First-principles data

| Crystal | Space group | Case | measured | Method | Result |
|---|---|---|---|---|---|
| RbMg₃ZnPAs₂ | Pmm2 | - | - | hybrid DFT (HSE06) | computed minimum direct band gap 1.835 eV |
| BaCa₃CdTe₅ | Cm | - | - | BEEF-vdW | computed minimum direct band gap 1.402 eV |
| ScNbO₄ | I4₁/a | - | ScNbO4 (monoclinic wolframite-type, P2/c): band gap = 4.8 eV (powder, UV-vis diffuse reflectance) | hybrid DFT (HSE06) | computed minimum direct band gap 5.235 eV |
| MgZn₂O₃ | I4/mmm | - | MgZn2O3 (alloy, P63mc): band gap = 3.99 eV (film, optical transmission) | GW (G0W0 from r2SCAN) | computed minimum direct band gap 4.631 eV |
| K₃NaS₂ | P-4m2 | - | - | r2SCAN+D4 | computed minimum direct band gap 2.781 eV |
| anatase TiO2 | I41/amd | -0.8% biaxial strain in the (001) plane | unstrained TiO2 (anatase, I41/amd): smallest direct gap = 3.98 eV (experiment quoted from earlier work) | hybrid DFT (HSE06) | computed minimum direct band gap 3.976 eV |
| InAl₃N₄ | Pm | - | - | GLLB-SC | computed minimum direct band gap 3.617 eV |
| Ag2ZnSiO4 | I-4 | - | - | HSEsol | computed minimum direct band gap 2.400 eV; hole conductivity effective mass (directional harmonic mean) 1.965 mₑ |
| Ga3AlSb2P2 | Cmm2 | - | - | DFT (PBEsol) | computed minimum direct band gap 0.249 eV |
| Ba₃As₂ | P-3m1 | - | - | WC | computed minimum direct band gap 0.808 eV |
| LiBeSb | P6₃mc | - | - | DFT (r2SCAN) | computed minimum direct band gap 1.474 eV |
| Sn₅SSe₃Te | I4mm | cell parameters taken from Pb₅SSe₃Te | - | hybrid DFT (HSE06) | computed minimum direct band gap 0.516 eV |